First-principles data

At the DFT (LDA) level, a sheet of CdSiS3 (P3m1) (1 layer) shows a calculated electronic band gap of 0.00 eV.

At the r2SCAN+D3(BJ) level, ordered InTe0.5Se0.25S0.25 (Cm, #8) shows a calculated electronic band gap of 0.50 eV.

According to PET-MAD-S 1.6 (machine-learned potential), a 2D sheet of S6 Ta2 W1 (remark: doubtful: the cell and its end members may not have kept one structure) has a ΔE_mix vs. isostructural 2D WS2 and 2D TaS2 of -8.660 meV atom⁻¹.

According to rev-vdW-DF2, ordered W0.6Mo0.4(100) (C2/m, #12) (19.2 Å film) has a work function Φ of 4.57 eV.

At the r2SCAN+D3(BJ)-ATM level, strontium chloride(100) (Pnnm, #58) (9.9 Å film) shows an E_vac − E_VBM of 7.75 eV.

At the BLYP level, Ge1 Ni1 Ti1 (Pnma, #62) shows a calculated electronic band gap of 0.00 eV.

According to DFT-PBEsol, In1 O4 Sc1 Zn1(11-20) (R3m, #160) (3.4 Å film) has a γ_surf of 0.92 J m⁻².

According to DFT-PBEsol, dinickel silicide(100) (Pnma, #62) (7.4 Å film) has a γ_surf of 2.14 J m⁻².

At the PBE+D3 level, a 2D sheet of In6 S1 Se5 (Cm, #8) (2 layers) (remark: doubtful) shows an E_vac − E_VBM of 5.83 eV.

At the DFT (LDA) level, the (11-20) surface of Al2NP (P3m1) (3.5 Å film) shows an E_vac − E_VBM of 5.79 eV.

At the HSE06@PBE level, the point defect V_F^{0} in F2 Hf1 S1 (P4/mmm, #123) (32-atom cell) shows a calculated largest eigenvalue gap in the neighborhood of the Fermi level of 1.433 eV, a calculated gap between the highest occupied and lowest unoccupied levels of 1.433 eV, a total magnetization of the cell of 1 μ_B and a highest spin magnetic moment among all atomic sites of 0.165 μ_B.

According to DFT-r2SCAN, the point defect V_P^{0} (next to 3 Os and 6 Ti) in Os1 P1 Ti1 (P31m, #157) (27-atom cell) has a near-Fermi-level density of states (DOS, window half-width ≈ 0.4 eV) of 0.436 states/eV per atom.

According to SevenNet-l3i5 (machine-learned potential), Al4 Mo1 Ni1 (I4/mmm, #139) has a V/N of 17.2 Å3/atom.

According to DFT-PBEsol, Al1 As2 Ga2 Sb1(11-20) (P3m1, #156) (10.4 Å film) has an E_vac − E_VBM of 4.90 eV.

At the PBE+D4 level, the point defect Te_Sb (next to 1 Ga and 3 In) in ordered In0.5Ga0.5Sb (Cm, #8) (under +2% of biaxial strain in the (11-20) plane ({110} on the underlying cubic axes), 1 in 18) (remark: doubtful: it includes the strain energy of another functional's geometry) shows a substitutional energy of -0.28 eV.

According to DFT-PBE, a sheet of LaOBiS2 has a CBM depth below vacuum of 4.34 eV.

At the DFT-PBEsol level, the (100) surface of Ga2BAsSb2 (Imm2) (4.0 Å film) shows a CBM depth below vacuum of 3.95 eV.

At the PET-OMAD-S (machine-learned potential) level, ordered Ta0.8Nb0.2C(100) (C2/m, #12) (4.6 Å film) shows a γ_surf of 3.86 J m⁻².

According to DFT-PBE, 6H-silicon carbide (P6_3mc, #186) has a calculated largest eigenvalue gap in the neighborhood of the Fermi level of 2.034 eV and a calculated gap between the highest occupied and lowest unoccupied levels of 2.034 eV. In the lab, SiC (P63mc) shows a band gap of 3.0 eV (6H, 298 K).

At the mBJ level, the point defect V_Ti^{0} in titanium orthosilicate (Cmmm, #65) (24-atom cell) (remark: doubtful) shows a total magnetization of the cell of 4 μ_B.

According to DFT-r2SCAN, C5 Hf1 N3 Zr7 (Cm, #8) has a V/N of 12.6 Å3/atom.

At the DFT-PBEsol level, K1 Ni2 Se2(100) (I4/mmm, #139) (5.8 Å film) shows a γ_surf of 0.52 J m⁻².

According to EAM (force field), Al1 Co1 Fe1 Ni1(110) (P4mm, #99) (4.1 Å film) has a γ_surf of 1.59 J m⁻².

At the DFT-PBE level, LaY2Al3O9 (P-3m1) shows a ρ_calc of 5.694 g/cm3, a mean nearest-neighbour (NN) spacing of 2.011 Å, a lattice constant a of 5.301 Å, a lattice constant c of 6.491 Å, an avg. distance from La to its 12 NNs of 2.671 Å and an avg. distance from Y to its 12 NNs of 2.640 Å.

According to DFT-PBEsol, the point defect V_B^{0} in wurtzite boron nitride (36-atom cell, N-rich) has a defect formation enthalpy ΔHf of 5.45 eV.

According to DFT-PBE, Hf1 O6 Ru1 Sr2 (I4/m, #87) has a lattice constant a of 5.685 Å, a lattice constant c of 8.147 Å, a ρ_calc of 6.946 g/cm3, a mean nearest-neighbour (NN) spacing of 2.136 Å and a min. internuclear distance of 1.999 Å.

According to PBE+D3(BJ), a 2D sheet of Cu1 O2 Sn1 (P4mm, #99) (4 layers) has a calculated electronic band gap of 0.00 eV.

According to PET-OMat-S (machine-learned potential), the (110) surface of zinc-blende GaN (F-43m) (15.9 Å film) has a γ_surf of 1.75 J m⁻².

According to PET-OMAD-S (machine-learned potential), the point defect V_Ti^{0} in ordered TiSi0.5Ge0.5 (C2/m, #12) (32-atom cell, from the pure elements) has a defect formation enthalpy ΔHf of 1.71 eV.

At the DFT-PBEsol level, ordered Cs0.5Rb0.5AsO2 (Pmc2_1, #26) shows a V/N of 21.0 Å3/atom.

At the DFT-PBE level, Au1 Cu3 Sn4(10-10) (P-3m1, #164) (3.7 Å film) shows a mean nearest-neighbour (NN) spacing of 2.614 Å, a geometric slab thickness excluding atomic radii of 2.160 Å and a min. internuclear distance of 2.561 Å.

According to PBE+D3(BJ), ε-indium monoselenide has a lattice constant a of 4.038 Å and a lattice constant c of 16.61 Å. Experimentally, it has a = 4.005, c = 16.64 Å (X-ray diffraction).